Simulation summary

Crystal, Space group, Case, lab value, Method, Result
AgHg2GaSe4, I-42m, -, -, r2SCAN, lowest optical phonon at the zone centre (negative if imaginary) 18.37 cm⁻¹
tetragonal NiIr2W, No. 123, -, -, PET-OMat-S (machine-learned potential), lowest optical phonon at the zone centre (negative if imaginary) 47.15 cm⁻¹
GeO2, Ima2, "+2% uniaxial strain along [100], other dimensions held", "unstrained GeO2 (P42/mnm): electronic permittivity 4.4 (along c); unstrained GeO2 (quartz, P3121): refractive index 1.735", r2SCAN, lowest optical phonon at the zone centre (negative if imaginary) 83.23 cm⁻¹; mean electronic relative permittivity 2.296; long-wavelength refractive index (mean over directions) 1.515
monoclinic Mg2C3, No. 12, uniaxial strain ε = +2.4% along [001], -, PBEsol, lowest optical phonon at the zone centre (negative if imaginary) 228.9 cm⁻¹